Simulation summary

Formula  Symmetry  System  expt.  Method  Remark  Result
Sb2MnFeO6  R3  +1% [0001] uniaxial strain  -  PBEsol  -  mean transverse strain ε_trans -0.068 %
cubic boron phosphide  -  -  formation enthalpy = -27.6 kcal/mol (cubic, 298 K)  PBEsol  -  formation enthalpy -0.4 eV/atom
B1 hafnium carbide  -  P = 3 GPa  HfC (B1 NaCl, Fm-3m) at ambient pressure: C12 = 114 GPa (298 K), C44 = 180 GPa (298 K); HfC (Fm-3m) at ambient pressure: shear modulus = 186 GPa (average shear modulus), Young's modulus = 428 GPa (nanoindentation), C11 = 500 GPa  PBEsol  -  average DOS within approximately ±0.2 eV of the Fermi level 0.143 states/eV per atom; modulus of rigidity (Hill average) 195.4 GPa; Hill Young's modulus E_H 471.5 GPa; C11 581.4 GPa; C12 110.6 GPa; C44 172.5 GPa
pyrite iridium ditelluride  -  -1.5% [111] uniaxial strain  unstrained IrTe2 (C2): volume = 23.77 Å³/atom (100 K, diffraction)  PET-MAD-S 1.6 (machine-learned potential)  -  mean atomic volume 23 Å^3/atom
CdCu3S4  P3m1  -  -  PBE  -  mean atomic volume 20 Å^3/atom
cubic BaNbO3  -  -  -  r2SCAN  -  average DOS within approximately ±0.2 eV of the Fermi level 0.251 states/eV per atom
Cr3Si  Pm-3n  -  volume = 11.81 Å³/atom (diffraction)  PBEsol  -  mean atomic volume 11 Å^3/atom
Sr2HfSnO6  I4/m  -  -  r2SCAN  -  formation enthalpy -3.1 eV/atom
Y3TaO7  Cmme  -  -  PBE  -  total energy with respect to the C2221 structure 277.2 meV atom⁻¹
GaAlNP  P3m1  -3% (0001) biaxial strain, out-of-plane dimension fixed  -  PBE  -  E(ε) − E(0) 23.31 meV atom⁻¹; average in-plane stress (tensile positive) -8.374 GPa
Li2ZnTiH8  P-1  -  -  PW91  doubtful: it includes the strain energy of another functional's geometry  formation enthalpy -0.2 eV/atom
NbCrGe  P-62m  +4.5% [0001] uniaxial strain  -  PBEsol  -  mean transverse strain ε_trans -1.491 %